Computed values

At the LAK level, half-Heusler GdPdBi shows a length of lattice vector a of 6.880 Å. When GdPdBi (F-43m) is measured, a = 6.68 Å (single crystal, XRD on crystal facets). At the rev-vdW-DF2 level, Pd2ZrIn [Fm-3m] shows a cell volume per atom of 17.8 Å³ per atom. According to DD-RSH-CAM with spin-orbit coupling, diamond-cubic Ge [Fd-3m] (on the r2SCAN structure) has a theoretical band gap of 0.59 eV. At the r2SCANh level, scheelite-type CaWO4 (remark: of the electrons alone, at long wavelengths) shows an optical refractive index of 1.86 and a birefringence δ of 0.00924. In experiments on it, the refractive index is 1.92 (at 430 nm) and the size of the birefringence is 0.016 (scheelite, single crystal, at 589 nm). According to HSE06+D3, B1 GdN has an enthalpy of formation of -1.80 eV atom⁻¹. In experiments on GdN (Fm-3m), the formation enthalpy is -331 kJ/mol (rock salt). According to DFT-HSE06, HgCl [I4/mmm] has a cell volume per atom of 30.7 Å³ per atom. In experiments on it, the volume is 27.35 Å³/atom (diffraction). According to revPBE+D3, 2H-SnS2 [P-3m1, trigonal] has an ε(0) of 15.9. Measurements on SnS2 (P-3m1) find a static permittivity of 6.2 (along c, infrared reflectivity). At the DFT-HSE06 level, CaCuP2O7 [P2_1/c, monoclinic] (on the r2SCAN+D4 structure) (remark: on the structure from r²SCAN+D4, of the electrons alone, at long wavelengths) shows an optical refractive index of 1.69 and a birefringence δ of 0.0586. At the r2SCAN+D3 level, Cs2AgF4 (cesium silver fluoride) [Cmce, orthorhombic] shows a spin magnetic moment μ_S on the silver atom of 0.56 Bohr magnetons. According to OFR2, rutile-type FeF2 has a length of lattice vector a of 4.620 Å and a unit-cell edge length c of 3.331 Å. Experimentally, it has a = 4.694, c = 3.31 Å (diffraction). At the optB86b-vdW level, Cs2In2(Te4O10)(TeO3)2 [P-1] shows a length of lattice vector a of 5.831 Å, a cell parameter along the b axis of 7.747 Å, a unit-cell edge length c of 11.247 Å, an angle between the b and c axes of 79.55 °, a unit cell parameter beta of 89.38 ° and a lattice angle γ of 68.87 °. According to PBE+D3, TlAsSe2 [P2_1/c, monoclinic] has a cell volume per atom of 26.8 Å³ per atom. Experiment gives it a volume of 27.29 Å³/atom (293 K, diffraction). According to RPBE, antifluorite Mg2Ge has an electronic part of the relative permittivity (ε_el) of 17.1. As measured, it has an electronic permittivity of 13.9. According to HSE06+D3, KY(TeO3)2 [Pnma, orthorhombic] has an enthalpy of formation of -1.97 eV atom⁻¹. According to r2SCAN+rVV10, Gd5Si3 (gadolinium silicide) [P6_3/mcm, hexagonal] has an enthalpy of formation of -0.75 eV atom⁻¹. At the BLYP level, kyawthuite (BiSbO4) [C2/c] shows a theoretical E_g (direct) of 1.98 eV. At the RPBE level, MgAgAs-type ErPdSb shows an enthalpy of formation of -1.08 eV atom⁻¹. According to RPBE, CdI2-type CoI2 (remark: it relaxed far from the starting structure; in its own antiferromagnetic order) has a net magnetic moment μ of 0.00 μB per atom. At the vdW-DF-cx level, Y5Pb3 [P63/mcm] shows a length of lattice vector a of 8.961 Å and a unit-cell edge length c of 6.553 Å. According to BLYP, Aurivillius-phase SrBi2Nb2O9 [Cmc2_1, orthorhombic] (remark: without LO-TO splitting) has a highest phonon wavenumber at q = 0 (without LO–TO splitting) of 819 cm-1. According to DFT-r2SCAN, Heusler Ru2TiSn [Fm-3m] has a cell volume per atom of 15.3 Å³ per atom. At the HSE06+D3 level, La10OSe14 [I4_1/acd, tetragonal] shows an enthalpy of formation of -2.48 eV atom⁻¹. At the HSEsol level, rock-salt MnS shows a cell volume per atom of 17.1 Å³ per atom. Experimentally, it has a volume of 17.82 Å³/atom (diffraction). According to DFT-PBEsol, CaO (calcium oxide) has a zone-center TO phonon frequency of 273 cm-1. Experimentally, it has a zone-centre TO phonon of 286 cm⁻¹ (cubic, infrared reflectance).